First-principles data

compound	space group	system	lab value	theory	volume [Å³/atom]
Ge3N4	I-43d	-	-	DFT (LDA)	11
NbAl2	I4/mmm	at 6 GPa	-	PET-OMAD-S (machine-learned potential)	15
CsCl-type rubidium chloride	-	(110) biaxial strain, ε = -2.4%	unstrained RbCl (Fm-3m): volume 35.63 Å³/atom (diffraction)	rSCAN	29
magnetite (ferrosoferric oxide)	Fd3̄m	at a pressure of 6 GPa	Fe3O4 (Fd-3m) at ambient pressure: volume 10.51 Å³/atom (14 K, diffraction)	PET-OMat-S (machine-learned potential)	11
Mg₂CdZnO₄	Pm	(001) biaxial strain, ε = +1.6%	-	DFT (PBE)	14
HgI (mercury(I) iodide)	Fm3̄m	-	HgI (I4/mmm): volume 34.92 Å³/atom (150 K, diffraction)	rev-vdW-DF2	34
InAl₂As₃	P3m1	-	-	PET-OMat-S (machine-learned potential)	25
InAlP2	F-43m	-	-	GFN1-xTB (tight binding)	24